DFT results

| Compound | Symmetry | System | Method | Remark | Result | measured |
|---|---|---|---|---|---|---|
| Pd4Cu2InSn | Cmmm | - | SevenNet-0 (machine-learned potential) | - | formation enthalpy -0.4 eV per atom | - |
| TlKI2 | R3m | +1.5% uniaxial deformation along [11-20] | SG4 | - | lowest q = 0 optical phonon frequency ν_opt (minus sign if imaginary) 39.50 cm^-1; average high-frequency dielectric constant 4.043; isotropically averaged refractive index n(λ → ∞) 2.011 | - |
| Bi3AgS6 | P-1 | - | PET-OMat-S (machine-learned potential) | without LO-TO splitting | highest Γ-point phonon frequency 307 cm^-1 | - |
| InGeAlTe3 | P3m1 | - | PBEsol | - | C33 47.89 GPa; C44 30.90 GPa; unscreened plasma frequency along c 3.280 eV; direction-averaged resistivity scaling figure of merit (ρ0λ) 35.35 10⁻¹⁶ Ω m²; basal-plane resistivity scaling figure of merit (ρ0λ) 38.99 10⁻¹⁶ Ω m²; bulk resistivity × MFP, c direction 29.79 10⁻¹⁶ Ω m² | - |
| AlRu | P4/mmm | - | LDA | - | formation enthalpy -0.7 eV per atom | AlRu (Pm-3m): formation enthalpy -120 kJ/mol |
| CoIr3Pt8 | C2/m | - | r2SCAN | doubtful | V/N 15 Å³/atom | - |
| 1T-HfSe2 | - | (0001) in-plane biaxial strain of -3.6% | HSE06+D3(BJ) | - | calculated minimum direct band gap 1.851 eV | unstrained HfSe2 (1T, P-3m1): smallest direct gap 2.02 eV (reflectivity) |
| ordered GeS0.5Se0.25Te0.25 | P4mm | - | HSE06 | - | electron effective mass 0.22 m_0 | - |
| RhYTe | F-43m | - | PBEsol | - | C44 47.35 GPa; polycrystalline Poisson's ratio ν (Hill average) 0.302; longitudinal sound velocity vl (polycrystalline) 4.723 km s⁻¹; transverse acoustic velocity vT in polycrystalline form 2.517 km s⁻¹; Debye temperature from elastic constants 297.5 K | - |
| Y2HfNiCu2Al3 | Amm2 | - | PBEsol | without LO-TO splitting | highest Γ-point phonon frequency 315 cm^-1 | - |
| In2Sr | I41/amd | - | PET-MAD-S 1.6 (machine-learned potential) | - | V/N 32 Å³/atom | - |
| Al2Ca2Se5 | Ima2 | - | MS-B86bl | - | V/N 25 Å³/atom | - |
| Sn4Co2Fe | I4/mmm | - | WC | - | magnetization M 0.3 μB/atom | - |
| Al2NP | R3m | (0001) in-plane biaxial strain of -2.4% | r²SCAN+D3(BJ) | - | V/N 14 Å³/atom | - |
| PbLiCsF6 | P312 | - | r2SCAN | - | electron effective mass 1.17 m_0 | - |
| CuCsS | Cmcm | +2.4% uniaxial deformation along [010] | r2SCAN | - | lowest q = 0 optical phonon frequency ν_opt (minus sign if imaginary) 34.67 cm^-1; average high-frequency dielectric constant 3.889; isotropically averaged refractive index n(λ → ∞) 1.972 | - |
| Fe3O4 | Fd-3m | at 5 GPa | PBEsol | without LO-TO splitting | highest Γ-point phonon frequency 644 cm^-1 | Fe3O4 (magnetite, Fd-3m) at ambient pressure: highest zone-centre phonon 668 cm⁻¹ (single crystal, A1g, highest of the Raman-active modes, polarized Raman) |
| MgPt2Si2 | C2/m | - | r²SCAN+rVV10 | - | formation enthalpy -0.7 eV per atom | - |
| YSeF | P63/mmc | - | GW (G0W0@r²SCAN) | - | calculated minimum direct band gap 3.209 eV | - |
| TaNS | C2/m | - | HSE06 | without LO-TO splitting | highest Γ-point phonon frequency 882 cm^-1 | - |
| Al2CuCo | Fm-3m | - | PBEsol | - | electron-phonon resistivity at 300 K 10 μΩ-cm | - |
| Mg2SrTeO6 | R-3 | under an applied pressure of 2.5 GPa | GW (G0W0@HSE06) | - | calculated electronic band gap 6.4 eV | - |
| beta-GaS | - | - | LDA | - | calculated electronic band gap 1.5 eV | band gap 2.55 eV (derivative of transmittance and reflectance spectra) |
| SnCa2Te3 | Immm | -2% uniaxial deformation along [010] | PBEsol | - | V/N 31 Å³/atom | - |